When Ga2Al3P3Sb2 (Imm2) is calculated with PET-OMAD-S (machine-learned potential) (remark: without LO-TO splitting), the top zone-centre optical mode is 419 1/cm.
We ran hybrid DFT (HSE06) on tetragonal ZrNiGe2 (P4/nmm) (remark: without LO-TO splitting) and found that its top zone-centre optical mode is 269 1/cm.
When tetragonal Zr4GeSi (I422) (under biaxial strain of -3% in the (100) plane) is calculated with HISS (remark: without LO-TO splitting), the top zone-centre optical mode is 352 1/cm.
We ran SevenNet-0 (machine-learned potential) on rhombohedral Ca4Ga2Al (R-3m) (remark: without LO-TO splitting) and found that its top zone-centre optical mode is 195 1/cm.
When δ-tungsten mononitride (P-6m2) (shear strain of +1.8% between the [1-100] and [11-20] directions) is calculated with hybrid DFT (HSE06) (remark: without LO-TO splitting), the top zone-centre optical mode is 498 1/cm.
We ran PET-OMAD-S (machine-learned potential) on tetragonal CuAgZnGeS4 (I-4) (remark: without LO-TO splitting) and found that its top zone-centre optical mode is 357 1/cm.
When tetragonal Pd7In (I4/mmm) (under uniaxial strain of +3% in the [100] direction, other dimensions fixed) is calculated with GFN1-xTB (tight binding) (remark: without LO-TO splitting), the top zone-centre optical mode is 175 1/cm.
We ran PET-OMAD-S (machine-learned potential) on orthorhombic yttrium monoaluminate (Imma) (remark: without LO-TO splitting) and found that its top zone-centre optical mode is 749 1/cm.
We ran DFT (PBEsol) on tetragonal WGeSi (P4/mmm) (remark: without LO-TO splitting) and found that its top zone-centre optical mode is 423 1/cm.
When trigonal CsIrO2 (P-3m1) is calculated with optB86b-vdW (remark: without LO-TO splitting), the top zone-centre optical mode is 469 1/cm.
We ran DFT (PBEsol) on orthorhombic Ge2Si (Imm2) (remark: without LO-TO splitting) and found that its top zone-centre optical mode is 401 1/cm.
When rhombohedral TiNb2GaC3 (R3m) is calculated with DFT (PBEsol) (remark: without LO-TO splitting), the top zone-centre optical mode is 647 1/cm.
When tetragonal Be2SSe (P-4m2) (4.5 GPa) is calculated with DFT (PBEsol) (remark: without LO-TO splitting), the top zone-centre optical mode is 663 1/cm.
When monoclinic Li2SiTe3 (Cc) is calculated with DFT (r2SCAN) (remark: without LO-TO splitting), the top zone-centre optical mode is 397 1/cm.
When triclinic In2AlGaSe4 (P1) is calculated with DFT (r2SCAN) (remark: without LO-TO splitting), the top zone-centre optical mode is 382 1/cm.
When orthorhombic TaAl (Cmcm) is calculated with DFT (r2SCAN) (remark: without LO-TO splitting), the top zone-centre optical mode is 412 1/cm.
When monoclinic InSbS3 (C2/m) is calculated with r2SCAN+D3(BJ) (remark: without LO-TO splitting), the top zone-centre optical mode is 322 1/cm.
When MnP-type tungsten monophosphide (Pnma) (under biaxial strain of +3% in the (001) plane) is calculated with PET-OMAD-S (machine-learned potential) (remark: without LO-TO splitting), the top zone-centre optical mode is 413 1/cm.
When Be4SO3 (Amm2) (-2% biaxial strain in the (001) plane) is calculated with DFT (r2SCAN) (remark: without LO-TO splitting), the top zone-centre optical mode is 932 1/cm.
When fluorite TiO2 (Fm-3m) is calculated with hybrid DFT (HSE06) (remark: without LO-TO splitting), the top zone-centre optical mode is 608 1/cm. When TiO2 (rutile, P42/mnm) is measured, the highest zone-centre phonon is 826 cm⁻¹ (Raman).
We ran DFT (r2SCAN) on trigonal TiTaGaC (P-3m1) (under biaxial strain of +1.5% in the (0001) plane) (remark: without LO-TO splitting) and found that its top zone-centre optical mode is 664 1/cm.
When Y6AlGaN2 (Fm-3m) (+4.5% shear strain between [110] and [001]) is calculated with PET-OMat-S (machine-learned potential) (remark: without LO-TO splitting), the top zone-centre optical mode is 428 1/cm.
When Zr5In (P-62m) is calculated with PET-OMat-S (machine-learned potential) (remark: without LO-TO splitting), the top zone-centre optical mode is 184 1/cm.
When hexagonal Sn2ZnN (P63/mmc) is calculated with CHGNet 0.3.0 (machine-learned potential) (remark: without LO-TO splitting), the top zone-centre optical mode is 215 1/cm.